Calculations on the (100) surface of Hf2PdSi2 (Immm) (5.7 Å film) with r2SCAN yield a vacuum work function of 4.08 eV. Calculations on Ru substituting for Si in FeSi2 (P4/mmm) (1 in 16) with LDA (remark: doubtful: it includes the strain energy of another functional's geometry) yield an energy of substitution of 1.31 eV. Calculations on the (111) HoIn3 surface (Pm-3m) (5.3 Å film) with LDA (VWN) yield a theoretical energy gap of 0.00 eV. As measured, Mn2CoGe (F-43m) has a = 5.8 Å (polycrystal, powder XRD). With PBEsol, we obtain for inverse Heusler Mn2CoGe (F-43m) (remark: doubtful) an a-axis length of 5.664 Å. Calculations on a neutral tantalum vacancy in Ta2Nb5Rh (I4/mmm) (32-atom cell, from the pure elements) with SCAN+rVV10 (remark: doubtful: it includes the strain energy of another functional's geometry) yield a formation energy E_f of 3.46 eV. With HISS, we obtain for CrAl7 (Fm-3m) a density of electronic states g(E) within roughly 0.4 eV on either side of the Fermi level of 0.283 states/eV per atom, a spin polarization near the Fermi level of 5.74 % and a largest local spin magnetic moment μ_spin of 3.891 Bohr magnetons. Calculations on SbSe2 (P-1) with r2SCANh yield a theoretical energy gap of 1.35 eV. Calculations on the (110) surface of LaScPd2 (P4/mmm) (9.5 Å film) with r2SCAN+SOC yield a density of electronic states g(E) within roughly 0.2 eV on either side of the Fermi level of 0.715 states/eV per atom.